C3H4AgN3 (Pna21): calculated and measured properties

Volume
- calculated, r2SCAN+rVV10: 9.75 Å³/atom
- measured: 10.56 Å³/atom (293 K, diffraction)